We ran DFT-HSE06 on ordered In0.4Ga0.4Al0.2N (Imm2, No. 44) and found that its computed band gap is 1.8 eV. In experiments on WCu2S4 (I-42m), the band gap is 2.1 eV (powder, diffuse reflectance). When I-WCu2S4 (I-42m, No. 121) is calculated with DD-r2SCANH, the computed band gap is 2.6 eV. When MoSi2-type PdTi2 (I4/mmm, No. 139) (under biaxial strain of -3% in the (100) plane) is calculated with MS-B86bl, the computed band gap is 0.0 eV. We ran sX-LDA on PdCuGa2 (Fm-3m) and found that its computed band gap is 0.0 eV. When Ga4InAgTe2S2Se4 (P2, No. 3) is calculated with evGW0@r2SCAN, the computed band gap is 1.5 eV. We ran DFT-HSE06 on Mo3Ta4Nb2 (P-3m1, No. 164) (at the lattice parameters of Nb2W4Mo3) and found that its computed band gap is 0.0 eV. We ran DFT-HSE06 on Sc3C2 (P-3m1) (at 15 GPa) and found that its computed band gap is 0.0 eV. Experimentally, unstrained InAgTe2 (chalcopyrite, I-42d) has a band gap of 0.96 eV. We ran DFT-PBEsol on InAgTe2 (I-42d, No. 122) (uniaxially strained by +0.75% along [110]) (remark: doubtful: the gap is so narrow that the bands may be crossed or inverted) and found that its computed band gap is 0.1 eV. When PtSnZrS6 (P3m1, No. 156) ([11-20]–[1-100] shear strain: +2.25%) is calculated with DD-RSH-CAM, the computed band gap is 1.3 eV. When Hg3SnMg2Se3Te3 (Cm, No. 8) is calculated with WC, the computed band gap is 0.6 eV. When CuCo3 (I4/mmm, No. 139) is calculated with r2SCAN+rVV10, the computed band gap is 0.0 eV. When SnBa3S4 (Pmm2, No. 25) (at 4 gigapascals) is calculated with DFT-HSE06, the computed band gap is 1.4 eV. When AlNbO4 (Cmmm) (+2% biaxial strain in the (100) plane, other dimensions held) is calculated with DFT-HSE06, the computed band gap is 3.2 eV. When ZnRh3Y2 (R-3m, No. 166) is calculated with MN15-L, the computed band gap is 0.0 eV. We ran DFT-HSE06 on ZnNiCo2N (P4/mmm, No. 123) and found that its computed band gap is 0.0 eV. When GaCo3Sc2 (R-3m, No. 166) (uniaxially strained by -0.5% along [1-100]) is calculated with DFT-HSE06, the computed band gap is 0.0 eV. We ran DFT-HSE06 on PdTa8 (I4/mmm, No. 139) (at 3 gigapascals) and found that its computed band gap is 0.0 eV. We ran WC on PdBaTe2 (I-4m2, No. 119) and found that its computed band gap is 0.0 eV. We ran vdW-DF3-opt1 on YBa3 (P-6m2, No. 187) and found that its computed band gap is 0.0 eV. We ran DFT-HSE06 on GaB2N2P (I-4m2) and found that its computed band gap is 1.9 eV. In the lab, NbYO4 (monoclinic fergusonite, C2/c) shows a band gap of 4.56 eV (powder, 300 K, diffuse reflectance). When NbYO4 (Cmc21, No. 36) is calculated with r2SCAN+rVV10, the computed band gap is 3.5 eV. We ran optB88-vdW on PbAgRbF6 (P312, No. 149) (remark: doubtful: it relaxed to a cell whose proportions differ from the given one's by over 8%) and found that its computed band gap is 0.6 eV. We ran OFR2 on ReTa4 (R-3m, No. 166) and found that its computed band gap is 0.0 eV. When RhPdCaP2 (I-4m2, No. 119) (at the lattice parameters of CaPdNiP2) is calculated with DFT (LDA), the computed band gap is 0.0 eV.